Simulation summary

According to HSE06+D3, monoclinic CH₇N₇O₄ in Pc, monoclinic has a cell volume per atom of 9.1 Å³/atom. Experimentally, CH7N7O4 (Pc) has a volume of 9.59 Å³/atom (293 K, diffraction).
At the MEAM (force field) level, Pt2Al in Pmma (-3% biaxial strain in the (100) plane) shows a cell volume per atom of 14.2 Å³/atom.
At the SevenNet-l3i5 (machine-learned potential) level, tetragonal Sn₂MnTe₂F₂ in P-4m2, tetragonal shows a cell volume per atom of 23.6 Å³/atom.
According to r²SCAN, YbIn2O4 in C2/m has a cell volume per atom of 14.5 Å³/atom.
According to r²SCAN, tetragonal Ru₂PtNiAl₄ in P4mm, tetragonal has a cell volume per atom of 13.2 Å³/atom.
At the r²SCAN level, VRuNiSi3 in Pmm2 shows a cell volume per atom of 14.2 Å³/atom.
At the GGA-PBEsol level, rhombohedral Co₂Cu₅Al in R-3m, rhombohedral (-0.75% [0001] uniaxial strain) shows a cell volume per atom of 11.5 Å³/atom.
At the MACE-MPA-0 (machine-learned potential) level, GdFeO3-type SrRuO₃ shows a cell volume per atom of 12.5 Å³/atom. Experiment gives it a volume of 12.08 Å³/atom (diffraction).
At the r²SCAN+rVV10 level, tetragonal Ta₄CoW₅ in P4/mmm, tetragonal shows a cell volume per atom of 16.1 Å³/atom.
According to r²SCAN, monoclinic CaTeF₆ in C2/m, monoclinic (remark: doubtful: two programs disagree under PBEsol) has a cell volume per atom of 19.0 Å³/atom.
At the GGA-PBEsol level, rhombohedral Mg₂AgO₆I in R3, rhombohedral (ordered, space group R3, 88% unlike pairs) shows a cell volume per atom of 11.6 Å³/atom.
At the PET-MAD-S 1.6 (machine-learned potential) level, cubic Hf₄Zr₄Mo₃WIr₄ in P-43m, cubic (ε_biax = -1.5% in the (001) plane) shows a cell volume per atom of 17.4 Å³/atom.